## ErNiSb (F-43m, cubic), lattice parameters set to ErNiBi values
DFT-HSE06 results
largest spin moment on one atom: 3.021 μB

## C2H8CoN2O4Te2 (P2_1/c, monoclinic), at 8 gigapascals
r2SCAN+rVV10 results
largest spin moment on one atom: 2.542 μB

## Sr2CrNbO6 (C2/m), spins alternating (001) planes
DFT-PBEsol results
largest spin moment on one atom: 2.532 μB
energy relative to the ferromagnetic start: -74.16 meV per Cr atom

## CmS2 (P2_1/m, monoclinic)
DFT (LDA) results
largest spin moment on one atom: 6.505 μB

## Mn2NiZnC (P4/mmm, tetragonal), magnetic configuration: parallel
WC results
largest spin moment on one atom: 1.920 μB

## gadolinium titanate (C2/m, monoclinic)
DFT-PBEsol results
largest spin moment on one atom: 6.775 μB
lab value: Gd2Ti2O7 (Fd-3m): ordered moment 6.7 μB (for Gd, give or take 0.1, the largest, on the ordered three quarters of sites, at 0.03 K, by neutron diffraction, on a powder)

## Ba3SrCo2O9 (P-3m1, trigonal), lattice parameters set to Ba3SrIr2O9 values
DFT-r2SCAN results
largest spin moment on one atom: 1.388 μB

## RbNaMnH6 (F-43m, cubic), lattice parameters set to KNaMnH6 values
DFT-PBEsol results
largest spin moment on one atom: 3.039 μB
magnetocrystalline anisotropy (positive for an easy axis): 0.000 meV/atom
magnetocrystalline anisotropy per volume (positive for an easy axis): 0.000 MJ/m³
orbital moment of the most magnetic element: 0.000 μB

## AuCuFe2O4 (P-6m2, hexagonal)
HSE12 results
largest spin moment on one atom: 4.256 μB

## C8H32B6CrO2 (P2_1/c, monoclinic), at 1.5 gigapascals
rVV10 results
remark: not the ground state; doubtful: a reported test of magnetic order or of stability may not show what is said of it
largest spin moment on one atom: 2.995 μB

## UNCl (P4/nmm), +3% uniaxial strain along [001]
v2-sregTM results
largest spin moment on one atom: 1.955 μB

## HoKSe2 (R-3m, rhombohedral), lattice parameters set to HoTlSe2 values
DFT-PBEsol results
largest spin moment on one atom: 3.791 μB

## KRuO3 (P2_1/c, monoclinic)
DFT-HSE06 results
remark: doubtful
largest spin moment on one atom: 0.649 μB

## CoPtBr6 (C2/m, monoclinic), ferromagnetic (001) planes stacked antiferromagnetically
DFT-HSE06 results
largest spin moment on one atom: 2.667 μB

## Sr4Cr3O10 (I4/mmm, tetragonal), +1.6% biaxial strain parallel to (001)
DFT-HSE06 results
remark: not the ground state
largest spin moment on one atom: 2.241 μB

## Cs2FeBrF6 (I4/mmm), +2.4% uniaxial strain along [110]
DFT-HSE06 results
largest spin moment on one atom: 4.323 μB
energy relative to the unstrained cell: 0.972 meV/atom
uniaxial stress, positive in tension: 0.771 GPa

## C14H24N2NiO15P4 (C2/c, monoclinic)
DFT (LDA) results
largest spin moment on one atom: 1.523 μB

## BiTl2FeO6 (P1, triclinic), magnetic configuration: parallel
HISS results
largest spin moment on one atom: 4.078 μB

## Sr2CuCrO3S (Pmmn), spins parallel
TASK results
largest spin moment on one atom: 2.949 μB

## MnTiCl6 (R-3, rhombohedral)
HLE17 results
largest spin moment on one atom: 4.614 μB

## Ba3Ni2O6 (I4/mmm, tetragonal), -2.4% biaxial strain parallel to (100)
DFT-HSE06 results
largest spin moment on one atom: 1.225 μB

## KRbU2O6 (Fm-3m, cubic)
DFT-HSE06 results
largest spin moment on one atom: 0.873 μB

## CrPd9Au2 (I4/mmm, tetragonal), I4/mmm ordering, 56% unlike pairs
DFT-PBEsol results
remark: doubtful
largest spin moment on one atom: 2.775 μB
energy relative to the P4/mmm order: 7.856 meV/atom

## potassium hexafluoroiridate(V) (R-3m, rhombohedral)
mBJ results
largest spin moment on one atom: 1.518 μB
median energy of the optical transitions: 8.182 eV